DFT results

crystal; space group; system; lab value; method; remark; result
NaAlSe2; C2; -; -; HSE06; -; theoretical lowest direct bandgap 3.779 eV
CaPb4Se2S3; C2/m; -; -; r²SCAN; doubtful; electron band mass 0.24 m_0
MoPt2Co; P4/mmm; -; -; PBEsol; -; total magnetic moment per atom 0.55 μB per atom
Hf2CrN; R-3m; -; -; PBEsol; doubtful: two programs disagree under PBEsol; ΔE_f -0.66 eV/atom
AuO2F6; P-1; at 3 GPa; AuO2F6 (P-1) at ambient pressure: volume 13.06 Å³/atom (diffraction); HSE06+D3(BJ); -; average volume per atom 12.1 Å^3/atom
RbBrF6; R-3m; +1.5% biaxial strain in the (10-10) plane; -; WC; -; lowest q = 0 optical phonon frequency ν_opt (minus sign if imaginary) -54.42 cm-1
Mg4PdSn; I422; fixed Mg4PdAl cell; -; LDA; -; theoretical band gap E_g 0.00 eV
Ti2AlN; R-3m; -; Ti2AlN (MAX phase, P63/mmc): band gap 0 eV (a metal, no gap); BLYP; -; theoretical band gap E_g 0.00 eV
vanadium digermanide; I4/mmm; -; -; RPA@r2SCAN; -; ΔE_f -0.12 eV/atom
Cs3SeO4F; P-43m; fixed Cs3TeO4F cell; -; HSE06+BSE; -; "E_B of the lowest-lying direct exciton 2.415 eV; refractive index n at 589 nm with electron-hole interaction 1.628"
MnCuZn6; P4/mmm; under biaxial strain of -2% in the (001) plane; -; r2SCAN+rVV10; -; average volume per atom 13.4 Å^3/atom
TaNbW3; I4mm; -; -; r²SCAN; -; theoretical band gap E_g 0.00 eV
Cr2MoSi; Ama2; -; -; PBEsol; -; ΔE_f -0.34 eV/atom
HgZnS2; Pmn2_1; -; -; PBEsol; -; lowest q = 0 optical phonon frequency ν_opt (minus sign if imaginary) 25.36 cm-1
Ta2Co; I4/mcm; -; -; PBEsol; -; bulk resistivity at room temperature 38.5 μΩ·cm
ScIn2Al; P4/mmm; -; -; HSE12s; -; lowest q = 0 optical phonon frequency ν_opt (minus sign if imaginary) 91.21 cm-1
YScCO; P6_3mc; -; -; HSE06; -; electron band mass 0.76 m_0
cesium hexafluorostannate(IV); P-3m1; -; -; mBEEF; -; theoretical band gap E_g 6.55 eV
Mg6La4AgAu; Fmm2; -; -; PBEsol; -; Debye temperature derived from elastic moduli 222.2 K
cadmium diarsenide; I4_122; under biaxial strain of -1.5% in the (110) plane; -; HSE06; -; average volume per atom 25.0 Å^3/atom
Cu8Se3O; F-43m; -; -; r²SCAN; -; average volume per atom 20.4 Å^3/atom
CaMnSe2O8; C2/m; -; -; HSE06; -; average volume per atom 14.4 Å^3/atom
Ga4AlP4As; Imm2; -0.8% biaxial strain in the (010) plane; -; WC; -; theoretical lowest direct bandgap 1.324 eV
Ti4ZnInO2; P-6m2; under biaxial strain of +2.4% in the (10-10) plane; -; r²SCAN; -; "density of electronic states g(E) within roughly 0.2 eV on either side of the Fermi level 0.707 states/eV per atom; energy relative to the unstrained structure 13.06 meV/atom; average in-plane normal stress (+ tensile, − compressive) 6.297 GPa"
CsScS2; P6_3/mmc; -3% axial strain in the [1-100] direction; -; LDA; without LO-TO splitting; maximum zone-center phonon frequency (no LO-TO splitting) 380 cm-1
RbKP2F8; C2; -; -; r2SCAN+D3(BJ); doubtful: it includes the strain energy of another functional's geometry; ΔE_f -2.68 eV/atom
K2CdSiS3Te; Cm; -; -; HSE06; -; ΔE_f -0.92 eV/atom
CaYZn4; Immm; -; -; rev-vdW-DF2; -; average volume per atom 20.6 Å^3/atom
TaTe4; P4/mcc; -; -; PET-OMAD-S (machine-learned potential); -; lowest q = 0 optical phonon frequency ν_opt (minus sign if imaginary) 67.51 cm-1
Al2SnSe; I-42d; fixed Al2SnTe cell; -; HSE06; -; theoretical lowest direct bandgap 0.872 eV
Sn7Ge4Si; P3m1; -; -; PET-OMat-S (machine-learned potential); -; average volume per atom 30.8 Å^3/atom
MgPdZn2; P4/mmm; -; -; LDA+SOC; -; average volume per atom 14.2 Å^3/atom